When InAlAsSb [R3m] (-1.2% biaxial strain in the (0001) plane) is calculated with PET-OMAD-S (machine-learned potential) (remark: without LO-TO splitting), the maximum zone-center phonon frequency (no LO-TO splitting) is 343 cm^-1.

We ran PBEsol on B1 PbS (-1.2% axial strain in the [001] direction) (remark: without LO-TO splitting) and found that its maximum zone-center phonon frequency (no LO-TO splitting) is 99 cm^-1. Experiment gives unstrained PbS (Fm-3m) a highest zone-centre phonon of 65 cm⁻¹ (at 300 K).

We ran PET-OMat-S (machine-learned potential) on AlGaInN3 [P6_3mc, No. 186] (remark: without LO-TO splitting) and found that its maximum zone-center phonon frequency (no LO-TO splitting) is 744 cm^-1.

When beta-Si3N4 [P6_3/m, No. 176] (+2% axial strain in the [0001] direction) is calculated with PBEsol (remark: without LO-TO splitting), the maximum zone-center phonon frequency (no LO-TO splitting) is 1023 cm^-1. Experiment gives unstrained Si3N4 (beta, P63/m) a highest zone-centre phonon of 1045 cm⁻¹ (ceramic, 300 K, micro-Raman).

We ran PET-MAD-S 1.6+D3(BJ) (machine-learned potential) on AsSbSeTe2 [R3m] (remark: without LO-TO splitting) and found that its maximum zone-center phonon frequency (no LO-TO splitting) is 205 cm^-1.

When LaSc3B [Pm-3m, No. 221] is calculated with RPBE (remark: without LO-TO splitting), the maximum zone-center phonon frequency (no LO-TO splitting) is 381 cm^-1.

We ran MACE-MPA-0 (machine-learned potential) on Zn3CaO4 [R3m, No. 160] (remark: without LO-TO splitting) and found that its maximum zone-center phonon frequency (no LO-TO splitting) is 551 cm^-1.

We ran MACE-MPA-0 (machine-learned potential) on PtSb [P6_3/mmc, No. 194] (lattice parameters set to PtBi values) (remark: without LO-TO splitting) and found that its maximum zone-center phonon frequency (no LO-TO splitting) is 142 cm^-1.